Computed values

* Nb2C [P-3m1], +1.2% shear strain between [1-100] and [11-20]: rev-vdW-DF2 density of states N(E) averaged over approximately EF ± 0.2 eV 0.458 states/eV per atom, avg. Fermi velocity vF 2.943 10⁵ m/s, energy difference ΔE with respect to the unstrained lattice 0.824 meV per atom, stress in shear 1.579 GPa
* tetragonal Sc5IrIn4 [P4/mmm, #123], -1% biaxial strain parallel to (001): WC density of states N(E) averaged over approximately EF ± 0.2 eV 0.898 states/eV per atom
* trigonal Cr2PdTe6 [P-31m, #162], at 2 gigapascals: MS-B86bl density of states N(E) averaged over approximately EF ± 0.2 eV 0.383 states/eV per atom, spin polarisation near the Fermi level 22.87 %, maximum local spin moment 2.913 Bohr magnetons
* V8Ge [I4/mmm], on the lattice of Mn8Ge: DFT-PBEsol density of states N(E) averaged over approximately EF ± 0.2 eV 1.028 states/eV per atom
* orthorhombic Cu2Se3 [Cmcm, #63], +0.8% biaxial strain parallel to (010): mBEEF density of states N(E) averaged over approximately EF ± 0.2 eV 0.483 states/eV per atom
* tetragonal Al5WCo4 [P4/mmm, #123]: DFT-PBEsol density of states N(E) averaged over approximately EF ± 0.2 eV 0.543 states/eV per atom, isotropic shear modulus μ (Hill approximation) 85.59 GPa, aggregate Young's modulus Y (VRH) 223.7 GPa, stiffness matrix element C11 347.4 GPa, stiffness matrix element C12 87.78 GPa, stiffness matrix element C13 173.9 GPa
* high-temperature tetragonal La2NiO4, shear strain of +3.6% between the [100] and [001] directions: DFT (r2SCAN) (remark: not the ground state) density of states N(E) averaged over approximately EF ± 0.2 eV 0.035 states/eV per atom, spin polarisation near the Fermi level 37.94 %, maximum local spin moment 1.658 Bohr magnetons, energy difference ΔE with respect to the unstrained lattice 3.962 meV per atom, stress in shear 2.626 GPa [experimental value: unstrained La2NiO4 (P42/ncm): ordered moment = 1.7 μB (for Ni, roughly)]
* monoclinic FeTi2Si2 [C2/m, #12], -3% biaxial strain parallel to (001): r2SCAN+rVV10 density of states N(E) averaged over approximately EF ± 0.2 eV 0.470 states/eV per atom
* monoclinic WV2S6 [C2/m, #12]: rev-vdW-DF2 density of states N(E) averaged over approximately EF ± 0.2 eV 0.413 states/eV per atom
* Cr2C [I4/mcm]: WC density of states N(E) averaged over approximately EF ± 0.2 eV 0.880 states/eV per atom
* tetragonal Ru2MoNiAl4 [P4mm, #99]: DFT (r2SCAN) density of states N(E) averaged over approximately EF ± 0.2 eV 0.584 states/eV per atom
* monoclinic FeV2S6 [C2/m, #12], +2% strain along the [010] axis, no transverse cell relaxation: rev-vdW-DF2 density of states N(E) averaged over approximately EF ± 0.2 eV 0.399 states/eV per atom, energy difference ΔE with respect to the unstrained lattice 3.218 meV per atom, stress along the uniaxial loading direction (positive for tension) 2.980 GPa
* cubic TaFe4Hg [F-43m, #216]: AM05 density of states N(E) averaged over approximately EF ± 0.2 eV 0.709 states/eV per atom, spin polarisation near the Fermi level 9.72 %, maximum local spin moment 1.883 Bohr magnetons
* 1T-PtSe2 [P-3m1, #164]: r2SCAN+D3(BJ) density of states N(E) averaged over approximately EF ± 0.2 eV 0.154 states/eV per atom, avg. Fermi velocity vF 3.426 10⁵ m/s
* rhombohedral Sc4IrAg2Zn [R-3m, #166]: OFR2 density of states N(E) averaged over approximately EF ± 0.2 eV 0.665 states/eV per atom
* tetragonal Pd4Ge [P4/nbm, #125], at the lattice parameters of Au4Ge: r2SCAN+SOC (remark: doubtful) density of states N(E) averaged over approximately EF ± 0.2 eV 0.457 states/eV per atom
* tetragonal Sr2MgAg4Ga3 [P-4m2, #115]: SCAN density of states N(E) averaged over approximately EF ± 0.2 eV 0.495 states/eV per atom
* trigonal Mo2Si [P-31m, #162]: DFT-PBEsol density of states N(E) averaged over approximately EF ± 0.2 eV 0.445 states/eV per atom
* trigonal Ta2ReS4Se2 [P3m1, #156]: r2SCAN+rVV10 density of states N(E) averaged over approximately EF ± 0.2 eV 0.563 states/eV per atom, spin polarisation near the Fermi level -49.19 %, maximum local spin moment 0.635 Bohr magnetons
* monoclinic WCo4Rh4 [Cm, #8]: hybrid DFT (HSE06) density of states N(E) averaged over approximately EF ± 0.2 eV 0.428 states/eV per atom, spin polarisation near the Fermi level -29.74 %, maximum local spin moment 2.226 Bohr magnetons
* cubic Cu3ZnTe4 [P-43m, #215]: r2SCAN+rVV10 density of states N(E) averaged over approximately EF ± 0.2 eV 0.549 states/eV per atom
* monoclinic Pd2CuIn4 [C2/m, #12], at 1 gigapascals: DFT-PBEsol density of states N(E) averaged over approximately EF ± 0.2 eV 0.353 states/eV per atom
* tetragonal HfNi4Zn2Ge [P4/mmm, #123]: vdW-DF2 density of states N(E) averaged over approximately EF ± 0.2 eV 0.673 states/eV per atom
* orthorhombic Cu6SiGe [Pmm2, #25]: BEEF-vdW density of states N(E) averaged over approximately EF ± 0.2 eV 0.271 states/eV per atom
* trigonal Ge4SiC [P3m1, #156], at 10 gigapascals: DFT-PBEsol density of states N(E) averaged over approximately EF ± 0.2 eV 0.225 states/eV per atom
* tetragonal Sr2PdLi [P4/mmm, #123]: hybrid DFT (HSE06) density of states N(E) averaged over approximately EF ± 0.2 eV 0.452 states/eV per atom, avg. Fermi velocity vF 7.251 10⁵ m/s
* hexagonal YPd2Zn3 [P6/mmm, #191]: vdW-DF-cx density of states N(E) averaged over approximately EF ± 0.2 eV 0.534 states/eV per atom
* rhombohedral Cu6Ge [R-3m, #166]: DFT-PBEsol density of states N(E) averaged over approximately EF ± 0.2 eV 0.288 states/eV per atom
* orthorhombic BaSrMg2In6 [C222, #21], -1.5% biaxial strain parallel to (001): DFT-PBEsol density of states N(E) averaged over approximately EF ± 0.2 eV 0.303 states/eV per atom, energy difference ΔE with respect to the unstrained lattice 3.439 meV per atom, mean in-plane stress (negative in compression) -1.388 GPa
* rhombohedral Pd3SeS5 [R3, #146], +2% biaxial strain parallel to (0001): optB88-vdW density of states N(E) averaged over approximately EF ± 0.2 eV 0.357 states/eV per atom
* cubic BaSrScTiO6 [F-43m, #216]: MS-B86bl density of states N(E) averaged over approximately EF ± 0.2 eV 0.590 states/eV per atom
* NiAuAg3In [P-6m2], on the lattice of NiAuCu3In: TM density of states N(E) averaged over approximately EF ± 0.2 eV 0.310 states/eV per atom